First-principles data

La3In (Fm-3m) was studied in DFT (PBE), where its D_calc equals 6.696 g/cm3, its ⟨d_NN⟩ equals 3.498 angstrom, its lattice parameter along the a axis equals 8.079 angstrom and its mean La–neighbor distance (8 nearest neighbors) equals 3.498 angstrom.
SnSiGeN4 (Pm) was studied in r2SCAN meta-GGA, where its D_calc equals 5.066 g/cm3, its ⟨d_NN⟩ equals 1.815 angstrom, its lattice parameter along the a axis equals 8.066 angstrom, its cell length b equals 3.123 angstrom, its cell length c equals 8.177 angstrom and its β (conventional cell) equals 118.8 °.
Within DFT (PBEsol), Cu2SiO4 (I41/amd) is found to have a D_calc of 4.930 g/cm3, a ⟨d_NN⟩ of 1.738 angstrom and a mean Si–neighbor distance (4 nearest neighbors) of 1.658 angstrom.
NaLi3Cl4 (Pm-3m) was studied in DFT (PBEsol), where its D_calc equals 2.145 g/cm3, its ⟨d_NN⟩ equals 2.619 angstrom, its lattice parameter along the a axis equals 5.238 angstrom, its mean Li–neighbor distance (6 nearest neighbors) equals 2.619 angstrom and its mean Na–neighbor distance (6 nearest neighbors) equals 2.619 angstrom.
Within r2SCAN meta-GGA, Sr2AlInSn2 (P63mc) is found to have a D_calc of 5.077 g/cm3, a ⟨d_NN⟩ of 3.010 angstrom, a lattice parameter along the a axis of 4.717 angstrom, a cell length c of 18.82 angstrom, a mean In–neighbor distance (7 nearest neighbors) of 3.113 angstrom and a mean Al–neighbor distance (7 nearest neighbors) of 3.089 angstrom.
Rh2CdPbGe2 (Cm) was studied in DFT (PBE), where its D_calc equals 9.923 g/cm3, its ⟨d_NN⟩ equals 2.680 angstrom, its lattice parameter along the a axis equals 8.889 angstrom, its cell length b equals 5.680 angstrom, its cell length c equals 6.203 angstrom and its β (conventional cell) equals 134.2 °.
Co3NiSi8 (Pm-3m) was studied in DFT (PBE), where its D_calc equals 4.931 g/cm3, its ⟨d_NN⟩ equals 2.322 angstrom, its lattice parameter along the a axis equals 5.371 angstrom, its mean Ni–neighbor distance (8 nearest neighbors) equals 2.345 angstrom and its mean Co–neighbor distance (8 nearest neighbors) equals 2.319 angstrom.
Th4As3P (Im-3m) was studied in r2SCAN meta-GGA, where its D_calc equals 10.28 g/cm3, its ⟨d_NN⟩ equals 3.143 angstrom, its lattice parameter along the a axis equals 7.258 angstrom, its mean P–neighbor distance (8 nearest neighbors) equals 3.143 angstrom and its mean As–neighbor distance (8 nearest neighbors) equals 3.143 angstrom.
Mg2SnGeO6 (Cm) was studied in DFT (PBEsol), where its D_calc equals 4.702 g/cm3, its ⟨d_NN⟩ equals 1.878 angstrom, its lattice parameter along the a axis equals 12.83 angstrom, its cell length b equals 3.144 angstrom, its cell length c equals 6.013 angstrom and its β (conventional cell) equals 102.0 °.
Within DFT (PBEsol), In2AlGaPAs3 (Pmm2) is found to have a D_calc of 4.899 g/cm3, a ⟨d_NN⟩ of 2.471 angstrom, a lattice parameter along the a axis of 4.107 angstrom, a cell length b of 8.244 angstrom, a cell length c of 5.828 angstrom and a mean Ga–neighbor distance (4 nearest neighbors) of 2.441 angstrom.
CdMg3Te4 (Pm) was studied in DFT (PBEsol), where its D_calc equals 4.301 g/cm3, its ⟨d_NN⟩ equals 2.789 angstrom, its lattice parameter along the a axis equals 7.442 angstrom, its cell length b equals 4.570 angstrom, its cell length c equals 7.898 angstrom and its β (conventional cell) equals 90.01 °.
Within DFT (PBE), Si3GeN4O2 (P1) is found to have a D_calc of 3.214 g/cm3, a ⟨d_NN⟩ of 1.692 angstrom, a lattice parameter along the a axis of 4.963 angstrom, a cell length b of 5.333 angstrom, a cell length c of 5.345 angstrom and a mean Ge–neighbor distance (4 nearest neighbors) of 1.826 angstrom.
D03 Ta3W (Fm-3m) was studied in DFT (PBEsol), where its D_calc equals 17.66 g/cm3, its ⟨d_NN⟩ equals 2.810 angstrom, its lattice parameter along the a axis equals 6.490 angstrom, its mean W–neighbor distance (8 nearest neighbors) equals 2.810 angstrom and its mean Ta–neighbor distance (8 nearest neighbors) equals 2.810 angstrom.
Within DFT (PBEsol), CdMgZn2O4 (Amm2) is found to have a D_calc of 5.110 g/cm3, a ⟨d_NN⟩ of 1.989 angstrom, a lattice parameter along the a axis of 3.319 angstrom, a cell length b of 7.854 angstrom, a cell length c of 8.265 angstrom and a mean Zn–neighbor distance (4 nearest neighbors) of 1.984 angstrom.
Be3ZnSTeSe2 (Cm) was studied in DFT (PBE), where its D_calc equals 4.397 g/cm3, its ⟨d_NN⟩ equals 2.256 angstrom, its lattice parameter along the a axis equals 7.594 angstrom, its cell length b equals 7.589 angstrom, its cell length c equals 5.373 angstrom and its β (conventional cell) equals 90.25 °.
Within DFT (PBE), MgCd5O6 (P3m1) is found to have a D_calc of 5.849 g/cm3, a ⟨d_NN⟩ of 2.159 angstrom, a lattice parameter along the a axis of 3.590 angstrom, a cell length c of 17.36 angstrom and a mean Cd–neighbor distance (4 nearest neighbors) of 2.211 angstrom.
LiAgBiNbO6 (R3) was studied in DFT (PBEsol), where its D_calc equals 7.032 g/cm3, its ⟨d_NN⟩ equals 2.037 angstrom, its lattice parameter along the a axis equals 5.476 angstrom, its cell length c equals 13.99 angstrom, its mean Li–neighbor distance (3 nearest neighbors) equals 2.166 angstrom and its mean Ag–neighbor distance (3 nearest neighbors) equals 2.199 angstrom.
Within r2SCAN meta-GGA, TaTiNb2O8 (Pmmm) is found to have a D_calc of 6.496 g/cm3, a ⟨d_NN⟩ of 2.001 angstrom, a lattice parameter along the a axis of 2.966 angstrom, a cell length b of 6.809 angstrom, a cell length c of 6.867 angstrom and a mean Nb–neighbor distance (6 nearest neighbors) of 2.050 angstrom.
Li3GaAlInO6 (Cm) was studied in DFT (PBEsol), where its D_calc equals 4.867 g/cm3, its ⟨d_NN⟩ equals 1.997 angstrom, its lattice parameter along the a axis equals 9.791 angstrom, its cell length b equals 2.946 angstrom, its cell length c equals 8.627 angstrom and its β (conventional cell) equals 115.8 °.
Within r2SCAN meta-GGA, Zn4ZrSnSiGeN8 (P1) is found to have a D_calc of 5.838 g/cm3, a ⟨d_NN⟩ of 1.893 angstrom, a lattice parameter along the a axis of 5.285 angstrom, a cell length b of 5.646 angstrom, a cell length c of 6.522 angstrom and a mean Sn–neighbor distance (4 nearest neighbors) of 2.065 angstrom.
LiAg (I41/amd) was studied in DFT (PBE), where its D_calc equals 5.798 g/cm3, its ⟨d_NN⟩ equals 2.807 angstrom, its lattice parameter along the a axis equals 3.970 angstrom, its cell length c equals 8.345 angstrom, its mean Li–neighbor distance (12 nearest neighbors) equals 2.855 angstrom and its mean Ag–neighbor distance (12 nearest neighbors) equals 2.855 angstrom. As measured, it has a = 3.961, c = 8.283 Å (powder diffraction). As measured, LiAg (CsCl type, Pm-3m) has a density of 5.99 g/cm³.
Within DFT (PBEsol), In3GaSe4 (I422) is found to have a D_calc of 5.986 g/cm3, a ⟨d_NN⟩ of 2.789 angstrom, a mean In–neighbor distance (4 nearest neighbors) of 2.846 angstrom and a mean Ga–neighbor distance (4 nearest neighbors) of 3.303 angstrom.
Within DFT (PBEsol), RbK5F6 (C2/m) is found to have a D_calc of 2.839 g/cm3, a ⟨d_NN⟩ of 2.636 angstrom, a lattice parameter along the a axis of 6.566 angstrom, a cell length b of 11.37 angstrom, a cell length c of 6.563 angstrom and a β (conventional cell) of 109.5 °.
Cu4SO (P-43m) was studied in DFT (PBE), where its D_calc equals 5.112 g/cm3, its ⟨d_NN⟩ equals 1.910 angstrom, its lattice parameter along the a axis equals 4.613 angstrom and its mean Cu–neighbor distance (2 nearest neighbors) equals 1.998 angstrom.